## Hf3TiC4 (space group P4/mmm)
WC results
computed VBM–CBM gap: 0.00 eV

## VCr3B2 (space group Fmm2), under uniaxial strain of +1.6% in the [001] direction
HSE06 results
density of states within about 0.2 eV of the Fermi energy: 0.518 states/eV per atom
E(ε) − E(0): 3.456 meV atom⁻¹
σ (uniaxial, tension positive): 4.326 GPa

## InGa2NAs2 (space group Imm2)
HSE06 results
remark: without LO-TO splitting
highest optical phonon frequency at Γ: 446 1/cm

## B1 strontium sulfide
mBEEF results
atomic volume: 28.1 Å³/atom
lab value: volume 27.26 Å³/atom (diffraction)

## LaW2Al4 (space group I4/mmm)
MACE-MPA-0 (machine-learned potential) results
elastic stiffness c44: 57.61 GPa
Poisson's ratio (Hill): 0.284
aggregate compressional wave velocity VP: 5.525 km s⁻¹
polycrystalline shear wave velocity: 3.033 km s⁻¹
Debye temperature (elastic): 383.3 K

## Rb2ZrCl2I4 (space group C2/m), under biaxial strain of +1.5% in the (001) plane
PBEsol results
atomic volume: 37.5 Å³/atom

## Y2NiGe (space group Amm2)
PBEsol+DMFT results
max. long-lived d moment (PM state): 0.041 μ_B
instantaneous d-shell moment (maximum over sites): 1.021 μ_B
quasiparticle mass enhancement factor m*/mb: 1.079

## RhAlF6 (space group R-3)
r2SCAN results
remark: without LO-TO splitting
highest optical phonon frequency at Γ: 658 1/cm

## SnSiO4 (space group Cmmm), under uniaxial strain of +2% in the [001] direction
r2SCAN results
first-shell O bond distance (max.): 2.279 Å
mean ε_trans: -0.586 %

## Rb2NbF4 (space group I4/mmm)
HSE06 results
remark: doubtful: it relaxed to a cell whose proportions differ from the given one's by over 8%
enthalpy of formation: -2.27 eV atom⁻¹

## Cd4MgBeSe5Te (space group Cm)
PBEsol results
bulk elastic modulus: 51 GPa

## FrK3Br4 (space group Cmmm), in the FrK3Cl4 lattice
PET-MAD-S 1.6 (machine-learned potential) results
remark: without LO-TO splitting
highest optical phonon frequency at Γ: 168 1/cm

## Ti3Mg5 (space group Pmmm)
MACE-MPA-0 (machine-learned potential) results
bulk elastic modulus: 59 GPa

## Tl2PdHgI6 (space group C2/m)
r2SCAN results
lowest optical phonon frequency at Γ (imaginary shown as negative): 14.50 1/cm
average high-frequency dielectric constant: 5.563
orientationally averaged refractive index in the long-wavelength limit: 2.359

## zinc-blende SnGe, under biaxial strain of +4.5% in the (001) plane
r2SCAN results
atomic volume: 30.2 Å³/atom

## Rb2AsI5 (space group I4mm)
HISS results
computed VBM–CBM gap: 2.91 eV